crystal & space group & system & theory & remark & result & observed \\
\hline
Sc$_{4}$Tl$_{4}$Te$_{7}$Se & R3m, rhombohedral & - & LDA & - & calculated energy gap 0.0 eV & - \\
beta-tridymite silicon(IV) oxide & P6$_{3}$/mmc, hexagonal & under +2.25% shear between [11$\bar{2}$0] and [0001] & PBEsol+D3 & - & E(ε) − E(0) 1.160 meV atom⁻¹; τ 0.957 GPa & - \\
TiCo & Pm$\bar{3}$m, cubic & ε = -3.6% along [111], all other strain components zero & PBEsol+DMFT & - & maximum long-time d-shell magnetic moment in the paramagnetic phase 0.362 μB; maximum equal-time d-shell moment 1.625 μB; m*/m$_{band}$ 1.508 & - \\
AuAlSe$_{2}$ & R3m, rhombohedral & - & PBEsol & - & density of states within about 0.2 eV of the Fermi energy 0.177 states/eV per atom; mean Fermi speed 3.509 10⁵ m/s & - \\
La$_{2}$Mn$_{2}$CGe$_{2}$ & C2/m, monoclinic & - & PBEsol & - & V/N 18 Å³ per atom & - \\
MgZn3Te4 & P-4m2 & - & vdW-DF-cx & - & Debye characteristic temperature from elastic data 193.8 K & - \\
MgHgZn$_{2}$O$_{4}$ & I$\bar{4}$2m, tetragonal & - & HSE06 & - & calculated min. direct gap 1.776 eV; hole eff. mass (directional harmonic avg.) 1.130 m_0 & - \\
α2-trititanium aluminide & - & +1% biaxial (11$\bar{2}$0) strain at constant perpendicular cell length & EAM (force field) & - & E(ε) − E(0) 2.981 meV atom⁻¹; average in-plane stress (tensile positive) 2.702 GPa & - \\
NbTa$_{5}$Mo$_{6}$ & Immm, orthorhombic & under 6 GPa & HSE12s & - & density of states within about 0.4 eV of the Fermi energy 0.637 states/eV per atom & - \\
Heusler TiCo2Al & Fm-3m & - & WC & - & density of states within about 0.2 eV of the Fermi energy 0.468 states/eV per atom; mean Fermi speed 2.916 10⁵ m/s; spin polarisation in the vicinity of the Fermi level 63.30 %; largest local magnetic moment (spin contribution) 0.580 μB & ordered moment = 0.35 μB (for Co) \\
NiFe & P42/mmc & started as Pmmm & LDA & doubtful: it includes the strain energy of another functional's geometry & formation enthalpy 0.0 eV atom⁻¹ & - \\
Y$_{4}$Au$_{4}$SiGe$_{3}$ & Cm, monoclinic & (010) in-plane biaxial strain of +2.4% & r2SCAN & - & density of states within about 0.4 eV of the Fermi energy 0.364 states/eV per atom; E(ε) − E(0) 10.57 meV atom⁻¹; average in-plane stress (tensile positive) 3.265 GPa & - \\
B$_{2}$S$_{2}$O$_{9}$ & C2, monoclinic & (001) in-plane biaxial strain of +1.5% & r2SCANh & - & calculated min. direct gap 9.052 eV & - \\
Cu$_{2}$SnTe$_{3}$ & Imm2, orthorhombic & - & SevenNet-l3i5 (machine-learned potential) & - & V/N 29 Å³ per atom & - \\
Pt$_{2}$Ni$_{3}$Sn$_{4}$ & P3m1, trigonal & - & HSE06 & - & density of states within about 0.2 eV of the Fermi energy 0.345 states/eV per atom & - \\
Sr9Cd4Bi9 & Pbam & +1% biaxial strain in the (010) plane & PBEsol & - & calculated energy gap 0.0 eV & - \\
KNaZn$_{3}$O$_{4}$ & Cm, monoclinic & (001) in-plane biaxial strain of +0.75% & PBEsol & - & electron effective mass m* 0.25 m_0 & - \\
Hf$_{2}$MoCd & P4/mmm, tetragonal & - & OFR2 & - & density of states within about 0.2 eV of the Fermi energy 0.737 states/eV per atom; mean Fermi speed 3.815 10⁵ m/s & - \\
Ba$_{2}$Mo$_{2}$CO$_{5}$ & P4/mmm, tetragonal & - & HSE12s & - & V/N 13 Å³ per atom & - \\
Ag2HgSnSe4 & Pmn21 & +3% uniaxial strain along [010] & PBEsol & - & calculated energy gap 0.0 eV & - \\
C$_{8}$H$_{12}$O$_{4}$ & P$\bar{1}$, triclinic & - & PET-OMat-S+D3(BJ) (machine-learned potential) & - & V/N 8 Å³ per atom & volume = 8.83 Å³/atom (296 K, diffraction) \\
orthophosphoric acid (H$_{3}$PO$_{4}$) & Cm, monoclinic & under 4 GPa & mTASK & doubtful & hole eff. mass (directional harmonic avg.) 3.001 m_0 & - \\
silver selenogallate (AgGaSe$_{2}$) & P$\bar{4}$m2, tetragonal & - & vdW-DF3-opt2 & - & C44 20.17 GPa; ν$_{VRH}$ 0.368; longitudinal wave speed c$_{L}$ in a polycrystal 3.706 km/s; speed of sound (shear waves, polycrystal) 1.694 km/s; Debye characteristic temperature from elastic data 194.4 K & AgGaSe2 (chalcopyrite, I-42d): Debye temperature = 156 K \\
TiNbPt$_{10}$ & C2/m, monoclinic & - & PBEsol & - & V/N 15 Å³ per atom & - \\
CsPbGeO$_{3}$F & P$\bar{6}$m2, hexagonal & - & QSGW & - & calculated min. direct gap 6.320 eV & - \\
Ti$_{3}$ZrC$_{3}$ & Cmcm, orthorhombic & - & MACE-MPA-0 (machine-learned potential) & without LO-TO splitting & highest Γ-point phonon frequency 631 1/cm & - \\
Ga$_{3}$NAs$_{2}$ & P3m1, trigonal & - & PET-MAD-S 1.6 (machine-learned potential) & - & V/N 19 Å³ per atom & - \\
W3Mo5 & Imm2 & - & r2SCAN+SOC & - & calculated energy gap 0.0 eV & - \\
MgScCuZn & P4/nmm, tetragonal & - & r2SCAN & doubtful & relative energy E$_{rel}$ (reference: F$\bar{4}$3m ordering) 51.14 meV atom⁻¹ & - \\
Sr2NbIrO6 & Fm-3m & - & PBEsol & - & ρ$_{calc}$ 7.388 g/cm3; ⟨d$_{NN}$⟩ 2.138 Å; unit-cell edge length a 7.938 Å; average of the 12 shortest interatomic distances from the Sr site 2.807 Å & - \\
columbium carbide (NbC) & P$\bar{6}$m2, hexagonal & uniaxial [0001] strain of +1.6% & HSE06 & - & density of states within about 0.2 eV of the Fermi energy 0.606 states/eV per atom & - \\
stannic fluoride (SnF$_{4}$) & C2/c, monoclinic & under 3 GPa & HSE06+D3 & without LO-TO splitting & highest Γ-point phonon frequency 565 1/cm & - \\